When the (11-20) facet of trigonal lithium metaniobate (10.4 Å film) is calculated with HSE06@PBE, the calculated energy band gap is 5.04 eV. In the lab, bulk LiNbO3 (R3c) shows a band gap of 4.0 eV (approximate value).
We ran HSE06@PBE on Ga2AlP3 in Imm2, No. 44 and found that its calculated energy band gap is 2.33 eV.
When K2ZnTe2 in Ibam, No. 72 is calculated with mBJ, the calculated energy band gap is 3.07 eV. In the lab, it shows a band gap of 3.0 eV (powder, optical).
When an ultrathin sheet of W2Mo2SeS3Te4 is calculated with DFT-PBEsol, the calculated energy band gap is 1.11 eV.
We ran DFT-PBEsol on Ga3AlP2As2 in Cm and found that its calculated energy band gap is 1.05 eV.
When a sheet of HfZr2TiS8 in Amm2 (1 layer) is calculated with PBE+D3(BJ), the calculated energy band gap is 0.79 eV.
When Bi2Sb2S3Se3 in P1, No. 1 is calculated with HSE06@PBE, the calculated energy band gap is 0.69 eV.
When the (101) facet of copper monoxide (CuO) in P42/mmc, No. 131 (10.2 Å film) is calculated with PBE+D3(BJ), the calculated energy band gap is 0.00 eV.